Calculated properties

Q: What does r²SCAN give for monoclinic LiAs (lithium monoarsenide) in P2₁/c?
A: The volume is 18 Å³ per atom.
Experiment gives LiAs (P21/c) a volume of 18.01 Å³/atom (diffraction).